In the lab, Zn0.75Mg0.25S (alloy, P63mc) shows a band gap of 3.95 eV (film, 300 K, optical transmission). At the PBE0 level, the magnesium zinc sulfide MgZn$_{3}$S$_{4}$ (P-4m2) (on the lattice of MgCd3S4) shows a calculated lowest direct bandgap of 3.366 eV.

At the DFT (PBEsol) level, Mg3Be3Se4Te2 (P3m1) (remark: doubtful) shows a direction-averaged optical dielectric constant of 6.006 and a long-wavelength refractive index n$_{∞}$ averaged over polarisation directions of 2.451.

According to SevenNet-0 (machine-learned potential), the yttrium scandium gallium nitride YSc$_{2}$GaN$_{4}$ (Pm) has a formation enthalpy of -1.3 eV/atom.

At the OFR2 level, GeSb2Se4 (R-3m) (at 1 GPa) (remark: doubtful: the gap is so narrow that the bands may be crossed or inverted) shows a calculated energy gap of 0.1 eV.

According to rMS-RPBEl, Al2CO (I-42d) has an effective mass of electrons of 0.37 m0.

At the HSE06 hybrid DFT level, Pb$_{2}$SiS$_{4}$ (lead thiosilicate) (P2$_{1}$/m) shows a mean distance d$_{avg}$ of the 6 nearest atoms from the Pb site of 3.104 angstrom.

At the HSE06 hybrid DFT level, the cadmium rhodium oxide CdRh$_{2}$O$_{4}$ (Fd-3m) shows a calculated lowest direct bandgap of 2.763 eV.

At the DFT (PBEsol) level, W$_{2}$Ru$_{3}$Al intermetallic (P4/mmm) shows a bulk elastic modulus of 286 GPa.

At the HSE06 hybrid DFT level, Tl$_{3}$TeBr (C2/m) (+3% biaxial strain in the (100) plane) (remark: without LO-TO splitting) shows a maximum zone-center phonon frequency (no LO-TO splitting) of 97 cm⁻¹.

At the HSE06 hybrid DFT level, Zr$_{4}$As$_{3}$PTe$_{2}$Se$_{2}$ (P1) shows a calculated energy gap of 0.0 eV.

According to BEEF-vdW, In$_{3}$GaAs$_{2}$PSb (Pm) has an average volume per atom of 30 Å³/atom.

At the HSE06 hybrid DFT level, AlB$_{3}$N$_{4}$ (P-4m2) shows a calculated lowest direct bandgap of 4.913 eV.